First-principles data

Q: What does r²SCANh give for Pd$_\text{Cu}$ in wurtz-stannite Cu$_{2}$MnSiSe$_{4}$ (1 out of 8) (remark: doubtful)?
A: The calculated largest E$_{g}$ near the Fermi energy is 0.951 eV.

Q: What does HSE06 give for Ga substituting for In in K2TlInO4 (space group P2/m) (1 in 4)?
A: The calculated largest E$_{g}$ near the Fermi energy is 2.584 eV and the calculated E$_{LUMO}$ − E$_{HOMO}$ is 2.584 eV.

Q: What does HISS give for a neutral N interstitial in In6NP5 (space group Pmm2) (24-atom cell)?
A: The calculated largest E$_{g}$ near the Fermi energy is 0.750 eV, the calculated E$_{LUMO}$ − E$_{HOMO}$ is 0.750 eV, the total spin magnetic moment of the cell is 1 μB and the maximum local spin moment is 0.239 μB.

Q: What does WC give for SrGa4O7 (space group C2/c)?
A: The calculated largest E$_{g}$ near the Fermi energy is 2.521 eV and the calculated E$_{LUMO}$ − E$_{HOMO}$ is 2.521 eV.

Task: estimate the HSE06 result for neutral V$_\text{As}$ in K$_{2}$PtAs$_{2}$ (space group No. 15) (30-atom host supercell).
Answer: calculated largest E$_{g}$ near the Fermi energy 0.267 eV and calculated E$_{LUMO}$ − E$_{HOMO}$ 0.000 eV

Q: What does r²SCAN+rVV10 give for N$_\text{O}$ (site 4 of 4) in haradaite (SrVSi$_{2}$O$_{7}$) (1 out of 28)?
A: The calculated largest E$_{g}$ near the Fermi energy is 1.500 eV and the calculated E$_{LUMO}$ − E$_{HOMO}$ is 1.077 eV.

Q: What does HSE06 give for Te$_\text{Mo}$ (site 1 of 2) in β-MgMoO$_{4}$ (1 out of 4)?
A: The calculated largest E$_{g}$ near the Fermi energy is 4.814 eV and the calculated E$_{LUMO}$ − E$_{HOMO}$ is 4.814 eV.
In experiments on undoped MgMoO4 (C2/m), the band gap is 4.97 eV (single crystal, optical absorption edge).

Task: estimate the HSE06 result for Ca substituting for Lu in fergusonite LuNbO4 (space group C2/c) (1 in 4).
Answer: calculated largest E$_{g}$ near the Fermi energy 5.124 eV and calculated E$_{LUMO}$ − E$_{HOMO}$ 0.000 eV

Q: What does DD-r²SCANH give for N$_\text{O}$ (site 3 of 4) in SrB$_{4}$O$_{7}$ (space group No. 31) (1 out of 28) (remark: doubtful)?
A: The calculated largest E$_{g}$ near the Fermi energy is 5.350 eV.
Experimentally, undoped SrB4O7 (orthorhombic Pmn21) has an optical gap of 10.33 eV (optical absorption edge).

Task: estimate the HSE06 result for CsMnCrF$_{6}$ (space group No. 149).
Answer: calculated largest E$_{g}$ near the Fermi energy 4.866 eV, calculated E$_{LUMO}$ − E$_{HOMO}$ 4.866 eV and maximum local spin moment 4.647 μB

Q: What does rVV10 give for HHgOF (space group No. 19)?
A: The calculated largest E$_{g}$ near the Fermi energy is 0.972 eV and the calculated E$_{LUMO}$ − E$_{HOMO}$ is 0.972 eV.

Q: What does HSE06 give for neutral V$_\text{Si}$ (site 4 of 6) in Ge$_{4}$Si$_{3}$ (space group No. 8) (42-atom host supercell) (remark: doubtful: a label or description may not fit the structure that was computed)?
A: The calculated largest E$_{g}$ near the Fermi energy is 0.293 eV.